DFT results

Task: estimate the VASP (PBEsol with hybrid band edges) result for silicon containing 10^19.8 boron atoms per cm³, grown in a 10^−2 bar hydrogen atmosphere at 1000 °C and then heat-treated at 375 °C.
Answer: log10 of the p-type carrier density in 1/cm³ 19.80, EA − EV 0.0274 eV and chemical potential excess over saturation 0.108 eV

Task: estimate the r²SCAN result for TiNb4Sn2Si (space group I4/mcm, No. 140).
Answer: density 7.95 g cm⁻³, energy relative to the most stable decomposition products -11 meV/atom, cohesive energy Ec 5.65 eV/atom and density of states at the Fermi energy 0.50 per eV per atom

Task: estimate the r²SCAN result for RaBaPtTe (space group F-43m).
Answer: total magnetic moment per atom 0.0 μB/atom

Task: estimate the HSE06 result for CsBaInSe3 (space group Cmcm, No. 63).
Answer: theoretical electronic band gap 2.0 eV

Task: estimate the GGA-PBE result for Th3Sn (space group Pm-3m).
Answer: formation energy -0.3 eV/atom

Q: What does GGA-PBEsol give for ⅔ Cl + ⅓ N on Ge(111) at +1% strain?
A: The energy change upon grafting is 0.734 eV per site.

Q: What does r²SCAN give for Sr2FeH6 (space group Fm-3m, No. 225)?
A: The total magnetic moment per atom is 0.0 μB/atom.

Q: What does our DFT code (PBEsol) give for AlN: AlN with 2 C and 1 H added, structure edc5d4?
A: The ΔE vs. initial structure is -4.25 eV.

Q: What does r2SCAN+rVV10 give for vacancy-ordered double perovskite Cs2PtI6?
A: The cell volume per atom is 40 Å3/atom.
When it is measured, the volume is 40.73 Å³/atom (diffraction).

Task: estimate the r²SCAN result for TiCoNi2 (space group Ama2, No. 40).
Answer: formation energy -0.3 eV/atom

Task: estimate the r2SCAN+rVV10 result for LiGaSnS4 (space group I-4, No. 82).
Answer: formation energy -0.9 eV/atom

Task: estimate the DFT code (PBEsol) result for SiO2: α-quartz with 2 C, 1 N and 1 H added, and 2 Si removed, structure 092478.
Answer: ΔE vs. initial structure -0.62 eV

Task: estimate the r2SCAN+rVV10 result for LiCN(0 1 0) (space group Pnma, No. 62).
Answer: surface energy per unit area 0.2 J/m^2

Q: What does GGA-PBE give for BaCe2Rh6 (space group R-3m, No. 166)?
A: The cell volume per atom is 19 Å3/atom.

Q: What does HSE06 give for threefold-coordinated F in 3.2 nm HfO2 on 1.3 nm SiO2 with a +0.2 V dipole?
A: The E_binding is 0.000 eV.

Task: estimate the r²SCAN result for beta-NiH(2 1 0) (NSP calculation).
Answer: work function 4.5 eV

Q: What does our DFT code (PBE-D3) give for GeF(OEt)3, 200 °C?
A: The reaction energy on the oxide surface is -0.12 eV, the log₁₀ of the selectivity S for oxide is 0.61, the common logarithm of the pressure–time product needed to coat the hole, in Pa·s is 4.47 and the base-10 logarithm of the coverage fraction on the slower surface is -0.28.

Task: estimate the r2SCANh result for Ba5Nb2O9(O2) (space group Cm, No. 8).
Answer: total magnetic moment per atom 0.0 μB/atom

Q: What does r²SCAN give for Cs3LuAs2 (space group Ibam)?
A: The cell volume per atom is 42 Å3/atom.

Task: estimate the r2SCAN+rVV10 result for AcS (space group Fm-3m).
Answer: total magnetic moment per atom 0.0 μB/atom

Q: What does r²SCAN give for ScMo6S8 (space group R-3, No. 148)?
A: The total magnetic moment per atom is 0.0 μB/atom.

Q: What does r2SCAN solubility by mass action in a pair-diffusion simulation give for P-doped Si (48 nm, 7×10²⁰ cm⁻³) on In-doped Si (1×10¹⁷ cm⁻³) annealed for 0.001 s at 1250 °C?
A: The active dopant concentration at the surface is 33.4 10¹⁹ cm⁻³.

Q: What does r2SCAN+rVV10 give for BaCuSb (space group P6_3/mmc, No. 194)?
A: The cell volume per atom is 29 Å3/atom.

Task: estimate the r²SCAN result for ThCl4 (space group I4_1/a, No. 88).
Answer: density 4.54 g cm⁻³, energy relative to the most stable decomposition products -431 meV/atom and cohesive energy Ec 4.75 eV/atom
As measured, it has a density of 4.64 g/cm³ (tetragonal). As measured, ThCl4 (I41/amd) has a cohesive energy of 4.75 eV per atom (heats of formation).